How well do first-principles methods describe Ag4SrAs2 (R-3m)?

Lattice constant a. Calculations give 4.614 Å with PBE and 4.576 Å with r²SCAN. In the lab it is 4.556 Å (single crystal, single-crystal X-ray diffraction).

Lattice constant c. Calculations give 24.3 Å with r²SCAN and 24.42 Å with PBE. Experiment gives 24.041 Å (single crystal, single-crystal X-ray diffraction).